| crystal | symmetry | system | method | remark | result | observed |
|---|---|---|---|---|---|---|
| D019 WIr<sub>3</sub> | P6<sub>3</sub>/mmc, no. 194 | - | DFT (r2SCAN) | doubtful | density of states within about 0.2 eV of the Fermi energy 0.581 states/eV per atom | - |
| Sc<sub>2</sub>SnO | R-3m, no. 166 | - | hybrid DFT (HSE06) | - | density of states within about 0.2 eV of the Fermi energy 0.385 states/eV per atom; mean Fermi velocity ⟨v<sub>F</sub>⟩ 5.907 10⁵ m/s | - |
| Pt | Fm-3m | +2% uniaxial strain along [111] | DFT (r2SCAN) | - | density of states within about 0.2 eV of the Fermi energy 1.726 states/eV per atom; mean Fermi velocity ⟨v<sub>F</sub>⟩ 4.317 10⁵ m/s; ħω_p (directional average) 8.950 eV; bare in-plane plasma frequency ω<sub>p</sub>,ab 9.172 eV; c-axis Drude plasma frequency 8.488 eV; directionally averaged resistivity–mean free path product 3.643 10⁻¹⁶ Ω m² | unstrained Pt (Fm-3m): plasma energy 5.15 eV (Drude fit by eye to infrared optical constants), plasma energy 6.6 eV (300 K, infrared Drude fit), plasma energy 5.1 eV |
| LaTaAsO | P4/nmm, no. 129 | in the LaTaPO lattice | hybrid DFT (HSE06) | - | density of states within about 0.2 eV of the Fermi energy 0.337 states/eV per atom | - |
| MgRh<sub>2</sub>NiC | P4/mmm, no. 123 | (110) biaxial strain, ε = -2.4% | DFT (LDA) | - | density of states within about 0.2 eV of the Fermi energy 0.272 states/eV per atom; energy difference ΔE with respect to the unstrained lattice 16.94 meV/atom; half-trace of the in-plane stress tensor (compression negative) -9.629 GPa | - |
| VPt<sub>3</sub> | Pm-3m, no. 221 | - | hybrid DFT (HSE06) | - | density of states within about 0.2 eV of the Fermi energy 0.485 states/eV per atom; DOS spin polarization near E<sub>F</sub> 42.57 %; maximum local spin moment 1.907 μB | VPt3 (phase not stated): ordered moment 1 μB (for V, 1.7 K, atomically ordered) |
| AuSn<sub>2</sub> | Pnnm, no. 58 | - | DFT-PBEsol | - | density of states within about 0.2 eV of the Fermi energy 0.338 states/eV per atom | - |
| PdCu<sub>2</sub> | Fd-3m, no. 227 | - | MS2 | - | density of states within about 0.2 eV of the Fermi energy 0.337 states/eV per atom | - |